{"compound": "LaPtAs", "space_group": "Cmcm, #63", "method": "r²SCAN", "a-axis lattice constant [Å]": 4.374, "lattice parameter b [Å]": 7.566, "lattice constant c [Å]": 8.185, "mass per unit volume [g cm⁻³]": 10.03, "average distance from each atom to its closest neighbor [Å]": 2.764, "average nearest-neighbor distance around As (CN = 3) [Å]": 2.523}
{"compound": "Ti4NbVSi4", "space_group": "P4/m, #83", "method": "PET-OMat-S (machine-learned potential)", "formation energy per atom [eV atom⁻¹]": -0.7}
{"compound": "In2Ga2N3As", "space_group": "Pmm2", "system": "+3.6% biaxial strain in the (010) plane, other dimensions held", "method": "HSE03", "calculated bandgap [eV]": 0.0}
{"compound": "ZrTiGe2O8", "space_group": "Immm, #71", "method": "r²SCAN", "highest zone-center phonon frequency of the computed cell [cm-1]": 832.0}
{"compound": "LaTiNi2Ge2", "space_group": "P-3m1, #164", "method": "r²SCAN", "a-axis lattice constant [Å]": 4.108, "lattice constant c [Å]": 7.113, "mass per unit volume [g cm⁻³]": 7.180, "average distance from each atom to its closest neighbor [Å]": 2.563}
{"compound": "HfPt2Au", "space_group": "I4/mmm, #139", "system": "+1% biaxial strain in the (001) plane", "method": "LDA", "mean atomic volume [Å^3/atom]": 16}
{"compound": "ScZr5", "space_group": "P-62m", "method": "GGA-PBEsol", "bulk elastic modulus [GPa]": 92}
{"compound": "PdZn", "space_group": "C2/m", "method": "r²SCAN", "lowest optical phonon frequency at Γ (imaginary shown as negative) [cm-1]": 70.98}
{"compound": "ZnIn2S2TeSe", "space_group": "P1", "method": "MACE-MPA-0 (machine-learned potential)", "mean atomic volume [Å^3/atom]": 29}
{"compound": "BaLaZn3In", "space_group": "P3m1, #156", "method": "GGA-PBEsol", "remark": "doubtful: the cell and its end members may not have kept one structure", "mixing energy relative to BaLaZn4 and BaLaIn4 in the P6/mmm structure [meV atom⁻¹]": -14.18}
{"compound": "Zn2SiGeSe6", "space_group": "R3, #146", "system": "-0.75% uniaxial strain along [0001]", "method": "r²SCAN+D3(BJ)", "remark": "without LO-TO splitting", "maximum zone-center phonon frequency (no LO-TO splitting) [cm-1]": 360}
{"compound": "Be2STe", "space_group": "I-42d, #122", "system": "+2.4% biaxial strain in the (001) plane", "method": "GAM", "mean atomic volume [Å^3/atom]": 19}
{"compound": "BeZn3Se4", "space_group": "Pm, #6", "system": "+2.4% biaxial strain in the (010) plane, other dimensions held", "method": "r²SCAN0", "calculated min. direct gap [eV]": 3.601}
{"compound": "Ti2IrGe5", "space_group": "C222", "method": "GGA-PBEsol", "density of states N(E) averaged over approximately EF ± 0.2 eV [states/eV per atom]": 0.508, "GH [GPa]": 58.53, "Young's modulus E in the Hill approximation [GPa]": 154.3, "isotropic Poisson ratio (VRH)": 0.318, "isotropic aggregate VP [km s⁻¹]": 4.972, "transverse elastic wave velocity in the polycrystal [km s⁻¹]": 2.567}
{"compound": "manganese ditelluride", "space_group": "P-3m1, #164", "system": "on the lattice of VTe2", "method": "r²SCAN+rVV10", "remark": "without LO-TO splitting", "maximum zone-center phonon frequency (no LO-TO splitting) [cm-1]": 247, "observed": "unstrained MnTe2 (Pa-3): highest zone-centre phonon 183 cm⁻¹ (single crystal, polarised Raman scattering)"}
{"compound": "LaInTe2", "space_group": "R3m, #160", "method": "GGA-PBEsol", "elastic stiffness c13 [GPa]": 25.28, "elastic stiffness c33 [GPa]": 46.81, "elastic stiffness c44 [GPa]": 17.86, "isotropic Poisson ratio (VRH)": 0.313, "isotropic aggregate VP [km s⁻¹]": 2.842, "transverse elastic wave velocity in the polycrystal [km s⁻¹]": 1.484}
{"compound": "Cd4SnTe5", "space_group": "R-3m, #166", "method": "SOGGA", "density of states N(E) averaged over approximately EF ± 0.2 eV [states/eV per atom]": 0.220}
{"compound": "Nb2CSb MAX phase", "method": "r²SCAN", "lowest optical phonon frequency at Γ (imaginary shown as negative) [cm-1]": 87.01}
{"compound": "Hf2TaIr", "space_group": "P4/mmm", "system": "on the lattice of Hf2TaNi", "method": "optPBE-vdW", "density of states N(E) averaged over approximately EF ± 0.2 eV [states/eV per atom]": 0.919, "mean Fermi velocity ⟨vF⟩ [10⁵ m/s]": 3.577}
{"compound": "MgZr2Rh", "space_group": "P4mm, #99", "method": "GGA-PBEsol", "mean atomic volume [Å^3/atom]": 19}
{"compound": "Zn3Al2Te6", "space_group": "R3, #146", "method": "mTASK", "calculated min. direct gap [eV]": 2.904}
{"compound": "InGa2N2As", "space_group": "P3m1, #156", "system": "at 10 GPa", "method": "GGA-PBEsol", "mean atomic volume [Å^3/atom]": 15}
{"compound": "LuIn", "space_group": "P4/mmm, #123", "method": "optPBE-vdW", "mean atomic volume [Å^3/atom]": 25}
{"compound": "Cu2InGaTe2Se2", "space_group": "P1", "method": "LDA", "remark": "doubtful: the gap is so narrow that the bands may be crossed or inverted", "calculated bandgap [eV]": 0.0}